- CdZnSb2 in Pca21: r2SCAN's bands fitted to HSE06's (with spin-orbit coupling) energy gap Eg of the band structure used, at the HSE06+SOC level 0.56 eV
- Eu-Ag-Zn-In compound Eu₂Ag₆Zn₃In₈ in R3̄m, no. 166: r2SCAN, quasi-harmonic to first order average linear CTE at 300 K (r2SCAN) 24.0 ppm/°C, average Grüneisen parameter at 300 K (r2SCAN) 2.42, thermal pressure coefficient αK_T at 300 K calculated with r²SCAN 4.67 MPa/K
- Ca₂FO₆Ta₂ in Fd3̄m, no. 227: PBEsol atomic volume 12.3 Å³/atom; vs measured: volume = 12.86 Å³/atom (diffraction)
- LiGaO2 in I-42d, temperature: 300: Boltzmann equation in PET-MAD, on a structure that the potential relaxed and DFT didn't mean lattice thermal conductivity κL at 300 K (BTE, machine learning potential) 21.42 W/m-K, highest principal lattice thermal conductivity at 300 K from the Peierls–Boltzmann equation with a machine-learned force field 26.64 W/m-K, lowest directional lattice thermal conductivity at 300 K from the Boltzmann transport equation with a machine-learning interatomic potential 18.81 W/m-K, ratio of largest to smallest principal lattice thermal conductivity at 300 K from the phonon Boltzmann equation with a machine-learnt potential 1.42, MLIP-BTE average κ_lat at 300 K with no isotope scattering 21.94 W/m-K, mean relative phonon linewidth at 300 K (BTE, machine-learning potential) 0.87 %; vs measured: LiGaO2 (Pna21): thermal conductivity = 17 W/(m K) (single crystal, 295 K, 3-omega)
- palladium mercury sulfide (Pd₅HgS) in P4/mmm, no. 123: r2SCAN calculated density 11.44 g/cm3, ΔE vs. competing phases 0 meV atom⁻¹, atomization energy per atom 3.66 eV/atom, Fermi-level density of states 0.33 per eV per atom
- calcium thorium phosphide (CaThP₂) in R3̄m, no. 166, wavelength: 248: HSE06 HSE06 refractive index at 248 nm 2.43, double refraction at 248 nm calculated from HSE06 hybrid-functional bands 0.223
- Rb2GaAlSn4 in I-42d: r2SCAN atomic volume 30.8 Å³/atom
- sodium calcium niobium nitride (NaCa₂Nb₃N₆) in C2/m, no. 12: r2SCAN atomic volume 12.0 Å³/atom
- zinc cobalt sulfide (ZnCo₂S₃) in I4̄m2, no. 119, temperature: 300: Boltzmann equation in r2SCAN+rVV10 (remark: without scattering by spins) r²SCAN+rVV10 κl,avg at T = 300 K 37.4 W/m-K, lattice thermal conductivity along the least conductive direction at 300 K (BTE, r2SCAN) 29.41 W/m-K, κL,max/κL,min at 300 K (r2SCAN, BTE) 1.41
- PbZrMoO6 in R3m: r2SCAN elastic shear modulus 43 GPa, Young's modulus (Y) 114 GPa
- HfTa6Al in Pm-3: PBEsol bulk elastic modulus 181 GPa
- GaGeN₃Zn in Pna2₁, no. 33: HSE06 atomic volume 11.4 Å³/atom